With PET-MAD-S 1.6 (machine-learned potential), we obtain for TaWMo4 [Cmmm, no. 65] (superlattice with 1/1 periodicity) a volume of 16.1 A^3/atom.
With WC, we obtain for InBN2 [P3m1, no. 156] an electron effective mass of 0.18 mₑ.
Calculations on FeCo2BSn [P4/mmm] with LDA (remark: doubtful) yield an E_f of -0.15 eV per atom.
Experimentally, MoB2 (P6/mmm) has a volume of 8.36 Å³/atom (diffraction). Calculations on MoB2 [P63/mmc] with PBEsol yield a volume of 9.0 A^3/atom.
Calculations on a freestanding sheet of InPN2 (bilayer, one layer rotated by 180°, N at the hollow site) with PBE+D3 yield a theoretical Eg of 0.00 eV.
Calculations on Rb2Li2SeS [Pmm2, no. 25] (superlattice with 3/3 periodicity) with PBEsol yield a volume of 24.4 A^3/atom.
Calculations on ZrTiCl8 [P2, no. 3] (superlattice with 1/1 periodicity) with vdW-DF-cx (remark: doubtful) yield an electron effective mass of 5.44 mₑ.
In experiments on MoN (phase not stated), the formation enthalpy is -0.369 eV/atom. Calculations on MoN [P63/mmc] with BLYP (remark: doubtful: it includes the strain energy of another functional's geometry) yield an E_f of -0.48 eV per atom.
With LDA, we obtain for a freestanding sheet of PbBi2Te4 (double layer, interlayer rotation 180°, Te over a subsurface Te site) (remark: doubtful) an electron affinity (EA) of 4.67 eV.
With rev-vdW-DF2, we obtain for a sheet of MoTe2 (two layers, turned 180°, Te over Mo) an ionization potential (IP) of 5.03 eV.
With r2SCAN+D3(BJ), we obtain for Mo4S4Se3Te [Pm, no. 6] an avg. distance from Mo to its 6 NNs of 2.489 Å.
Calculations on a freestanding sheet of CdBr2 (parallel bilayer, Br-on-Cd stacking) with PBE+D3(BJ) yield an electron affinity (EA) of 4.13 eV.
Calculations on IrCoSi2 [Pmc21, no. 26] with WC yield a theoretical Eg of 0.00 eV.
Calculations on Li2VSeS [Cmm2, no. 35] (superlattice with 2/2 periodicity) with SevenNet-l3i5 (machine-learned potential) yield a volume of 19.2 A^3/atom.
With rSCAN, we obtain for a freestanding sheet of YInCl2 (remark: doubtful) an E_vac − EF of 4.66 eV.
Calculations on Mn2CuCoSnGe [P-6m2, no. 187] (superlattice with 1/1 periodicity) with PBE yield a density of states N(E) averaged over approximately EF ± 0.4 eV of 0.744 states/eV per atom, a spin polarization around the Fermi energy of -26.06 % and a largest single-site spin moment (m_max) of 3.106 μB.
Calculations on In6PNAs4 [Pmm2, no. 25] (superlattice with 2/2 periodicity) with PBE+D3 yield an E_f of -0.14 eV per atom.
With revPBE, we obtain for Sc2NbVSi4 [Pm] (1 + 1 superlattice) a density of states N(E) averaged over approximately EF ± 0.4 eV of 0.454 states/eV per atom.
With PBE, we obtain for Cd2TeSe [P4/mmm, no. 123] (superlattice with 1/1 periodicity) a ρ_calc of 6.813 g/cm3, a mean distance to the closest neighbouring atom of 2.969 Å, an a-axis length of 4.199 Å, a unit-cell parameter c of 5.964 Å, an avg. distance from Te to its 6 NNs of 2.973 Å and an avg. distance from Se to its 6 NNs of 2.973 Å.
With GW (G0W0@PBE), we obtain for InGaAsP [Pmm2] a theoretical Eg of 0.92 eV.
Calculations on a sheet of WSeTe (two layers, turned 180°, Te over W) with PW91 (remark: doubtful) yield an ionization potential (IP) of 5.26 eV.
Calculations on bulk Janus 3R-MoSSe with r2SCAN+rVV10 yield a K0 of 54 GPa.
Calculations on a freestanding sheet of PbBr2 (bilayer, one layer rotated by 180°, Br directly above Pb) with optB88-vdW yield an interlayer binding energy of the bilayer of 0.238 J/m^2.
Calculations on ZrTaSi2 [Pmn21] with PBEsol yield a density of states N(E) averaged over approximately EF ± 0.4 eV of 0.443 states/eV per atom.
With GLLB-SC, we obtain for NaLiNb2O6 [R3, no. 146] (superlattice with 2/2 periodicity) a theoretical Eg of 5.60 eV.
As measured, Co (Fm-3m) has a volume of 11.17 Å³/atom (diffraction). Calculations on Co [Fm-3m, no. 225] with SevenNet-l3i5 (machine-learned potential) yield a volume of 10.9 A^3/atom.
Calculations on a freestanding sheet of GaSe (bilayer, 0° twist, Se atop Se) with r2SCAN+D3(BJ) yield an a-axis length of 3.749 Å, a mean distance to the closest neighbouring atom of 2.445 Å, a vertical distance between the top and bottom atoms of 13.46 Å and a distance between the centres of the two layers of 8.701 Å.
With PBE+D3(BJ), we obtain for AsSI [Pnma, no. 62] a ρ_calc of 4.907 g/cm3, a mean distance to the closest neighbouring atom of 2.508 Å, an a-axis length of 8.310 Å, a b lattice parameter of 3.836 Å, a unit-cell parameter c of 9.932 Å and an avg. distance from As to its 3 NNs of 2.459 Å.
Calculations on Hf3Zr3C2N2 [R3] (1 + 1 superlattice) with LDA yield an E_f of -1.25 eV per atom.
Calculations on CoNiSi2Ge2 [P4mm, no. 99] (superlattice with 1/1 periodicity) with PET-OMat-S (machine-learned potential) yield an isotropic shear modulus μ (Hill approximation) of 38.62 GPa, an E_VRH of 105.5 GPa and a highest zone-center phonon frequency of the computed cell of 327.3 cm⁻¹.
With PBE+D3(BJ), we obtain for a freestanding sheet of InSe (2L, θ = 180°, Se atop Se) an a-axis length of 4.010 Å, a mean distance to the closest neighbouring atom of 2.655 Å, a vertical distance between the top and bottom atoms of 14.47 Å and a distance between the centres of the two layers of 9.086 Å.
With r2SCAN+D3(BJ), we obtain for AgAu [P4/mmm, no. 123] (superlattice with 1/1 periodicity) (remark: doubtful: the k-mesh, or the interpolation on it, may be too coarse) a density of states N(E) averaged over approximately EF ± 0.4 eV of 0.255 states/eV per atom.